As measured, HfN (Fm-3m) has a formation enthalpy of -1.936 eV/atom (298 K, Kubaschewski thermochemical tables). MS2 predicts that zinc-blende HfN has an enthalpy of formation of -1.52 eV per atom.
When Ni (cubic, Fm-3m) at ambient pressure is measured, the density is 8.9 g/cm³ (293 K). When Ni (hcp, P63/mmc) at ambient pressure is measured, a = 2.495, c = 4.048 Å (298 K). GGA-PBEsol gives hcp Ni (at 4.5 GPa) a lattice parameter along the a axis of 2.431 Å, a c of 3.988 Å, a calculated density of 9.547 g/cm³, an average nearest-neighbor distance ⟨dNN⟩ of 2.431 Å and a shortest distance between nickel and a neighbouring atom of 2.431 Å.
rev-vdW-DF2 gives WTaSe4 [P-6m2] (+4.5% biaxial strain in the (0001) plane, other dimensions held) an average nearest-neighbor distance ⟨dNN⟩ of 2.612 Å, a d_min(Se–first shell) of 2.597 Å and a largest Se–ligand distance in the first coordination shell of 2.627 Å.
PBE+D3(BJ) predicts that thortveitite-type In2Ge2O7 (+1% uniaxial strain along [001], other dimensions held) has an elastic strain energy of 0.821 meV atom⁻¹ and a stress along the uniaxial loading direction (positive for tension) of 1.889 GPa.
GGA-PBEsol predicts that ZrS2 [I41/amd] (remark: doubtful: it includes the strain energy of another functional's geometry) has a ΔE relative to P42/nmc of -77.18 meV atom⁻¹.
Measurements on KTa0.5Nb0.5O3 (alloy) find a band gap of 3.6 eV. HSE06@PBE predicts that K2TaNbO6 [Fm-3m] has a calculated bandgap of 3.65 eV.
LDA predicts that FeSrO2 [P4/mmm] (spins alternating (100) planes) has a net spin moment of 0.00 μB/atom.
GGA-PBE predicts that a two-dimensional structure of WSSe (-1.2% biaxial strain in its plane) has a lowest Γ-point phonon frequency excluding acoustic modes (imaginary reported as negative) of 199.4 cm^-1.